* BaNb2O11V2 [R-3m], (0001) surface: r2SCAN surface energy per unit area 0.5 J m-2
* K16Na16O48Te15Zr [P3]: r2SCAN density 3.69 g cm⁻³, ΔE vs. competing phases 60 meV/atom, E_coh 3.80 eV per atom
* La3Fe5O12 [Ia-3d]: r²SCAN+U atomic volume 13 A^3/atom
* B3Pd16 [C2/c], (010) surface: r2SCAN work function 5.0 eV
* ordered PbZr0.6Ti0.4O3 [Cm], Mn_Ti: r²SCAN, against HSE06's band edges donor transition level below the conduction band minimum 3.57 eV, acceptor level position above E_v 2.09 eV, trap depth of the deepest defect level, relative to the nearest band edge 1.77 eV, defect-related photoluminescence (PL) peak energy 0.93 eV, classical barrier for nonradiative carrier capture 0.19 eV
* Ag8S8Sn3Te4W [Cm], (021) surface: r²SCAN+rVV10 surface energy per unit area 0.3 J m-2
* Ga2InN3 [P63mc]: r2SCAN magnetic moment 0.0 μB/atom
* Ca2N2Zn [I4/mmm], Va_N^{×}: r2SCAN (remark: unsure) change in net spin moment caused by a single vacancy 0.00 Bohr magnetons
* O2RbY [R-3m]: r2SCAN atomic volume 17 A^3/atom
* GeHo4Os [Pnma]: HSE06 (remark: 4f levels left out) computed energy band gap 0.0 eV
* Zr7O11N2 [P1], neutral O vacancy, O-rich: r2SCAN defect formation enthalpy ΔH_f 5.6 eV
* Bi2O4Zn [C2/m]: HSE06 computed E_g (direct) 3.41 eV
* beta-NbPd3, (011) surface: r2SCAN work function 4.7 eV
* CaTe4Y2 [P2/m], (111) surface: r²SCAN+rVV10 surface energy per unit area 0.5 J m-2
* CaCrO4Pr [Cmc21]: r²SCAN+U (remark: 4f moments left out) magnetic moment 0.0 μB/atom
* CeO3Sr [Pnma]: HSE06 computed E_g (direct) 4.22 eV, computed band gap with SOC 3.99 eV
* HfMoN [P4/nmm], (001) surface: the study of adsorption in HSE06 (starting from r²SCAN's structures) ΔE_ads(OH) at the HSE06 level -0.69 eV
* Ba8Cr7F40Sb [P1], gap: own, wavelength: 589, thickness: 500: r²SCAN+U with independent particles and r²SCAN+U's gap, where absorption reaches 1 per μm (remark: by direct transitions alone, 0.18 eV above the indirect gap) photon energy at α = 1 × 10⁴ cm⁻¹ 3.72 eV
* KMgAs [P4/nmm]: HSE06 computed energy band gap 2.0 eV
* ordered Ga0.75Al0.25N5O14 [I-4], without spin polarization: HSE06+D3 density 2.24 g cm⁻³
* ordered PbZr0.2Ti0.8O3 [Cmm2]: r²SCAN+U first-step weight loss due to O2 release 1.3 %
* CuAu-ordered Ga0.5Al0.5As [P-4m2]: r2SCAN enthalpy of formation -0.5 eV per atom
* alpha-C2Th [C2/c]: r²SCAN+rVV10 computed energy band gap 0.0 eV [experiment: band gap = 0 eV (metallic, no gap)]
* EuIO [P4/nmm]: r²SCAN+rVV10 largest atom-resolved magnetic moment 6.04 Bohr magnetons, magnetisation μ_0M 0.95 T, magnitude of the spin polarization at the Fermi level 97 %, energy of the lowest non-ferromagnetic order relative to the ferromagnetic state 21 meV per magnetic atom
* Rh3SrZn2 [P6/mmm]: r²SCAN+rVV10 atomic volume 17 A^3/atom
* monoclinic As2Se3: r²SCAN+rVV10 atomic volume 26 A^3/atom [experiment: volume = 25.62 Å³/atom (diffraction)]
* chalcopyrite CuGaSe2 [I-42d], (111) surface: r2SCAN (remark: may be polar) surface energy per unit area 0.6 J m-2
* Nb2PdTe6 [C2/m]: vdW-DF-cx sliding energy barrier 7.78 meV Å⁻², sliding energy barrier (higher value if there are two interlayer gaps) 7.78 meV Å⁻²
* Ca5Zr3F22 [P21212]: r²SCAN+rVV10 magnetic moment 0.0 μB/atom
* Cd3STe2 [P3m1]: r²SCAN+rVV10 magnetic moment 0.0 μB/atom
* F6SnZn [R-3], (01-12) surface: r2SCAN (remark: may be polar) surface energy per unit area 1.7 J m-2
* K4HfTe4 [P42/nmc], face: (0 0 1): r²SCAN+rVV10 weighted surface energy of the Wulff shape 0.22 J m-2, proportion of the equilibrium particle surface occupied by the dominant facet type 72 %, flatness of the Wulff polyhedron 1, Wulff shape elongation 1.91, sphericity of the equilibrium crystal shape 0.83, formation energy of a 5 nm nanoparticle -1.118 eV per atom